Simulation summary

C2H16Ga9N in P21 | r²SCAN+D3(BJ) | bulk modulus K 8 GPa
lithium superoxide (LiO2) in Fm-3m | RPA@r²SCAN | structural energy difference relative to the Pnnm form 932.0 meV/atom
TiCo4Ir3 in I4/mmm, at 9 gigapascals | GAM (remark: doubtful) | electronic density of states near the Fermi level (within about 0.2 eV) 1.409 states/eV per atom | degree of spin polarisation around EF -70.72 % | maximum local spin moment 1.830 μ_B
Ni7Ag4 in C2/m | SevenNet-l3i5 (machine-learned potential) (remark: without LO-TO splitting) | highest phonon wavenumber at q = 0 (without LO–TO splitting) 269 cm-1
tantalum dioxide (TaO2) in I41/a, sheared by +1.5% between the [110] and [001] axes | DFT (PBEsol) | calculated band gap 0.41 eV [expt.: TaO2 (P42/mnm): band gap = 0.3 eV (film, spectroscopic ellipsometry)]
CuIn3 in Pm-3m | DFT (PBEsol) | average volume per atom 21.2 Å³ per atom
NbMoIr6 in P-6m2 | PET-OMAD-S (machine-learned potential) | bulk modulus K 340 GPa
CaLa2PbO6 in R-3 | DFT (r2SCAN) | average volume per atom 15.5 Å³ per atom
BaV2O5 in C2/m | DFT (PBEsol) | calculated band gap 0.00 eV
uranyl fluoride (UO2F2) in R-3m | rVV10 | directional harmonic mean hole mass ⟨1/mh*⟩⁻¹ 4.793 mₑ
Fe7Sn7F34 in C2/m, lattice parameters set to Fe7Pb7F34 values | DFT (LDA) | maximum local spin moment 4.078 μ_B
NpOI in P4/nmm | DFT (LDA) | net magnetization 1.33 μB per atom
PuAl3 in R-3m | DFT (PBEsol) (remark: not the ground state) | electronic density of states near the Fermi level (within about 0.4 eV) 1.671 states/eV per atom | degree of spin polarisation around EF 72.41 % | maximum local spin moment 4.802 μ_B
Al2AgAuO4 in P-6m2 | RPA@r²SCAN | formation enthalpy -2.17 eV atom⁻¹
CuGe2O5 in P-1, on the lattice of CdGe2O5 | AK13 | conduction-band effective mass 1.60 mₑ
TiVCu in Cmmm, on the lattice of HfTiCu | DFT (r2SCAN) (remark: doubtful) | electronic density of states near the Fermi level (within about 0.2 eV) 0.556 states/eV per atom | degree of spin polarisation around EF 17.94 % | Hill-averaged shear modulus GH 26.21 GPa | Young's modulus E in the Hill approximation 66.92 GPa | maximum local spin moment 2.058 μ_B | Hill-averaged Poisson ratio 0.277